formula & symmetry & system & method & remark & theoretical band gap [eV] & expt. \\
\hline
Al1 F8 Nb1 & Amm2, orthorhombic & - & evGW0@r2SCAN & - & 10.47 & - \\
ruthenium & - & +0.8% biaxial strain in the (0001) plane & HSE06 & - & 0.00 & unstrained Ru (hexagonal, P63/mmc): band gap = 0 eV (a metal, no gap) \\
Au2CO3 & P21/m & - & evGW0@PBEsol & - & 1.47 & - \\
Al1 As2 In3 Sb2 & P-4m2, tetragonal & on the lattice of In3AlP2Sb2 & GW (G0W0 from r2SCAN) & - & 0.98 & - \\
Mg2 O6 Pb1 Zr1 & R3, rhombohedral & - & TASK & - & 3.61 & - \\
Al3 Ge1 N1 & Pm-3m, cubic & at 12 GPa & HSE06 & - & 0.00 & - \\
Ag2CeN2 & P-3m1 & - & HSE06 & doubtful & 0.45 & - \\
Ag1 Al5 Cu4 & P4/mmm, tetragonal & - & HSEsol & doubtful: it relaxed to a cell whose proportions differ from the given one's by over 8% & 0.00 & - \\
carbon disulfide & P4_2/mnm, tetragonal & at 2 GPa & HSE06 & - & 3.08 & - \\
Br1 F1 Ge1 & P2_1/m, monoclinic & - & HSE06 & - & 3.23 & - \\
Cd2 Mg2 Se5 Zn1 & Cm, monoclinic & - & B1WC & - & 2.30 & - \\
Cd3MgZn2Se5Te & Cm & - & HSE06 & - & 1.86 & - \\
Y2AgCd & P4/mmm & +3.6% biaxial strain in the (001) plane & BLYP & - & 0.00 & - \\
chalcopyrite MgSiP2 & I-42d & +1% uniaxial strain along [100] & HSE06 & - & 1.96 & unstrained MgSiP2 (I-42d): band gap = 2.2 eV \\
Sc3Rh2Pt & P4/mmm & -3% biaxial strain in the (001) plane, other dimensions held & HISS & - & 0.00 & - \\
Br6 Cd1 Pb2 & P-31m, trigonal & - & LDA & - & 2.54 & - \\